| crystal | space group | case | functional | result | experiment |
|---|---|---|---|---|---|
| SrCaAg₂P₂ | P-3m1 | - | r²SCAN | C33 83.93 GPa; C44 33.41 GPa; Poisson's ratio from the Hill-averaged bulk and shear moduli 0.249; isotropic aggregate VP 4.798 km/s; vt (polycrystal) 2.772 km/s; Debye temperature derived from elastic moduli 326.6 K | - |
| NbSeSH | R3m | SL with (m, n) = (1, 1) | rev-vdW-DF2 | C33 51.98 GPa; C44 16.36 GPa; highest zone-center phonon frequency of the computed cell 1326 cm-1; Poisson's ratio from the Hill-averaged bulk and shear moduli 0.233 | - |
| hcp metallic silver | - | - | GGA-PBEsol | C33 195.4 GPa; C44 31.02 GPa; Poisson's ratio from the Hill-averaged bulk and shear moduli 0.362; isotropic aggregate VP 3.924 km/s; vt (polycrystal) 1.823 km/s; Debye temperature derived from elastic moduli 239.1 K | Ag (Fm-3m): longitudinal speed of sound 3600 m/s (typical value), transverse speed of sound 1.61 km/s (isotropic); Ag (fcc, Fm-3m): Poisson's ratio 0.38, Debye temperature 225 K |
| MoPd₂ | I4/mmm | - | r²SCAN | C33 321.4 GPa; C44 112.9 GPa; Poisson's ratio from the Hill-averaged bulk and shear moduli 0.308; isotropic aggregate VP 5.486 km/s; vt (polycrystal) 2.887 km/s; Debye temperature derived from elastic moduli 390.2 K | - |
| NbMo₂ | P-3m1 | - | GGA-PBEsol | C33 346.4 GPa; C44 124.4 GPa; highest zone-center phonon frequency of the computed cell 238.6 cm-1; Poisson's ratio from the Hill-averaged bulk and shear moduli 0.318; isotropic aggregate VP 6.238 km/s; vt (polycrystal) 3.223 km/s | - |
| palladium ditelluride | P-3m1 | - | rVV10 | C33 65.25 GPa; C44 17.78 GPa; Poisson's ratio from the Hill-averaged bulk and shear moduli 0.327; isotropic aggregate VP 3.329 km/s; vt (polycrystal) 1.688 km/s; Debye temperature derived from elastic moduli 189.7 K | Debye temperature 212 K (layered transition metal dichalcogenide, single crystal, calorimetric, relaxation calorimetry) |
| AlB2-type TaB2 | P6/mmm | - | r²SCAN | C33 473.4 GPa; C44 225.3 GPa; Poisson's ratio from the Hill-averaged bulk and shear moduli 0.227; isotropic aggregate VP 6.975 km/s; vt (polycrystal) 4.145 km/s; Debye temperature derived from elastic moduli 654.2 K | Debye temperature 452 K (calorimetric, low-temperature heat capacity) |
| Ti₃MoCu₂ | P4/mmm | - | GGA-PBEsol | C33 174.3 GPa; C44 50.56 GPa; Poisson's ratio from the Hill-averaged bulk and shear moduli 0.367; isotropic aggregate VP 5.481 km/s; vt (polycrystal) 2.511 km/s; Debye temperature derived from elastic moduli 345.8 K | - |
| Mg2RuAg | P4/mmm | - | HSE12s | C33 148.3 GPa; C44 69.91 GPa; highest zone-center phonon frequency of the computed cell 313.6 cm-1; Poisson's ratio from the Hill-averaged bulk and shear moduli 0.263; isotropic aggregate VP 5.126 km/s; vt (polycrystal) 2.905 km/s | - |
| AlB2-type ZrB2 | P6/mmm | - | DFT-LDA | C33 487.6 GPa; C44 276.6 GPa; Poisson's ratio from the Hill-averaged bulk and shear moduli 0.136; isotropic aggregate VP 9.774 km/s; vt (polycrystal) 6.344 km/s; Debye temperature derived from elastic moduli 964.9 K | C33 436 GPa (hexagonal), C44 247.5 GPa (single crystal, 300 K), Poisson's ratio 0.144 (298 K), Debye temperature 585 K |
| 3R-niobium(IV) selenide | R3m | - | rev-vdW-DF2 | C33 47.63 GPa; C44 9.98 GPa; Poisson's ratio from the Hill-averaged bulk and shear moduli 0.269 | - |
| Ta₂Zr₂In₂AlGa | P4mm | SL with (m, n) = (1, 1) | HSE | C33 208.1 GPa; C44 90.59 GPa; Poisson's ratio from the Hill-averaged bulk and shear moduli 0.287; isotropic aggregate VP 4.723 km/s; vt (polycrystal) 2.582 km/s; Debye temperature derived from elastic moduli 321.2 K | - |